Within CAM-B3LYP, SnFeLaPbO₆ in Pc (remark: not the ground state) is found to have a calculated electronic band gap of 5.73 eV. Hg₂PoTe in P4/mmm (uniaxial [110] strain of +2%) was studied in HSE12, where its average DOS within approximately ±0.2 eV of the Fermi level equals 0.444 states/eV per atom, its average Fermi velocity equals 7.989 10⁵ m/s, its strain-induced change in total energy equals 2.738 meV atom⁻¹ and its uniaxial stress (tension positive) equals 1.522 GPa. Within r²SCAN, InCuGeS₄ in I-4 is found to have a bulk modulus B_0 of 44 GPa. CoMn₅ in Pmmm was studied in RPA@r2SCAN, where its formation energy equals 0.12 eV per atom. In4BiAs2Sb in P-4m2 was studied in r2SCAN+D3(BJ) (remark: doubtful: it includes the strain energy of another functional's geometry), where its formation energy equals -0.21 eV per atom. BiSnNa in P6₃mc was studied in r²SCAN (remark: doubtful: two programs disagree under PBEsol), where its lattice constant c equals 11.67 angstrom. Within r²SCAN, AlIrTiBe in F-43m is found to have a bulk modulus B_0 of 191 GPa. PtFeHfSi₂ in I-4m2 was studied in r²SCAN (remark: without LO-TO splitting), where its top zone-centre optical mode equals 567 cm-1. C₂₄H₂₀Si in P-42₁c (+0.5% isotropic strain within the (110) plane) was studied in HSE06+D3, where its cell length a equals 11.38 angstrom, its lattice constant c equals 6.810 angstrom, its crystallographic density D_x equals 1.266 g/cm^3, its average nearest-neighbor distance equals 1.129 angstrom, its shortest H–neighbor distance in the first coordination shell equals 1.083 angstrom and its maximum distance from H to its first-shell neighbors equals 1.085 angstrom. In experiments on unstrained C24H20Si (P-421c), a = 11.448, c = 7.064 Å (293 K, diffraction). ZnTa2O6 in P42/mnm (+1.5% biaxial strain in the (100) plane, other dimensions held) was studied in PBEsol, where its optical transition energy (median) equals 6.084 eV, its strain-induced change in total energy equals 6.795 meV atom⁻¹ and its direction-averaged in-plane stress σ_ip (positive for tension) equals 6.578 GPa. Cu₉NiPt₂ in Cmmm (+1.5% isotropic strain within the (001) plane) was studied in r²SCAN, where its cell length a equals 5.234 angstrom, its b equals 15.71 angstrom, its lattice constant c equals 3.545 angstrom, its crystallographic density D_x equals 11.63 g/cm^3, its average nearest-neighbor distance equals 2.538 angstrom and its shortest Cu–neighbor distance in the first coordination shell equals 2.495 angstrom. Within PBEsol, BiNa₂Cs in R-3m is found to have a calculated electronic band gap of 0.00 eV. MgRaSbH in P3m1 was studied in HSE06, where its calculated electronic band gap equals 2.33 eV. CuBaSO in Pmmm (uniaxial [001] strain of +0.75%) was studied in r²SCAN, where its average DOS within approximately ±0.2 eV of the Fermi level equals 0.376 states/eV per atom and its average Fermi velocity equals 4.585 10⁵ m/s. Ga₂B₄As₃Sb₃ in P3m1 was studied in PBEsol, where its frequency of the lowest Γ-point optical mode (negative values denote imaginary frequencies) equals 47.66 cm-1. chalcopyrite silver gallium ditelluride (uniaxial [110] strain of +1%) was studied in TASK, where its calculated electronic band gap equals 1.20 eV. Experimentally, unstrained AgGaTe2 (I-42d) has a band gap of 1.32 eV. Within r²SCAN, ordered CdSe₀.₁₂₅Te₀.₈₇₅ in Pmm2 (in the unit cell of Hg₈SeTe₇) is found to have an average nearest-neighbor distance of 2.803 angstrom and a mean distance d_avg of the 4 nearest atoms from the Cd site of 2.827 angstrom. C₆H₁₆O₁₄ in P-1 (8 GPa) was studied in rVV10, where its hole conductivity effective mass (directional harmonic mean) equals 2.010 m0. Sn₂Co₃Cr₂ in R3m (-1% isotropic strain within the (0001) plane) was studied in PBEsol, where its mean atomic volume equals 13.8 A^3/atom. AlNi₇ in Fm-3m was studied in r²SCAN, where its average DOS within approximately ±0.2 eV of the Fermi level equals 1.025 states/eV per atom, its near-E_F spin polarization equals -62.41 %, its G_VRH equals 95.74 GPa, its E_Hill equals 248.2 GPa, its second-order elastic constant C11 equals 275.6 GPa and its second-order elastic constant C12 equals 166.6 GPa. Within DD-r2SCANH, Be2Zn3S3Te2 in R3m (+3.6% shear strain between [0001] and [1-100]) is found to have a calculated direct band gap of 1.937 eV. Within PBEsol, lanthanum scandium oxide in P3m1 is found to have a calculated electronic band gap of 3.52 eV. Experimentally, LaScO3 (Pnma) has a band gap of 6.0 eV (onset of optical conductivity). CoIr₇ in Fm-3m was studied in r²SCAN, where its mean atomic volume equals 13.9 A^3/atom. Within r²SCAN, BiIn₂IrO₈ in Cmmm (+0.8% isotropic strain within the (001) plane) is found to have a maximum distance from In to its first-shell neighbors of 2.208 angstrom and a lattice strain perpendicular to the (001) planes of -0.506 %. Within r2SCAN+rVV10, Zr2Co2Ag in P4/mbm is found to have an average DOS within approximately ±0.2 eV of the Fermi level of 0.767 states/eV per atom. Within HSE06, ordered Cs₀.₅K₀.₅InF₃ in R3 is found to have a calculated direct band gap of 4.373 eV. cubic double perovskite strontium aluminum niobate (+2.25% isotropic strain within the (111) plane) was studied in HSE06, where its mean atomic volume equals 12.1 A^3/atom. Within PBEsol, Co₃PtSi₈ in Cmmm is found to have a formation energy of -0.57 eV per atom. Within PBEsol, Sr4Bi2Se in I4/mmm is found to have a mean atomic volume of 38.8 A^3/atom. Within AM05, D022 InPd₃ (uniaxial [100] strain of +1.5%) is found to have an average DOS within approximately ±0.2 eV of the Fermi level of 0.404 states/eV per atom and an average Fermi velocity of 6.419 10⁵ m/s. AuPd₃Ta₄ in Pm was studied in PBEsol, where its average DOS within approximately ±0.2 eV of the Fermi level equals 0.706 states/eV per atom. Within PET-OMat-S (machine-learned potential), W₃Co in Fm-3m is found to have a frequency of the lowest Γ-point optical mode (negative values denote imaginary frequencies) of 131.1 cm-1.